| crystal | case | method | calculated direct band gap [eV] | expt. |
|---|---|---|---|---|
| β-GaAlO3 | +0.8% [100] uniaxial strain | PBE | 3.586 | GaAlO3 (alloy, R-3c): band gap 6.45 eV (film, XPS energy-loss onset) |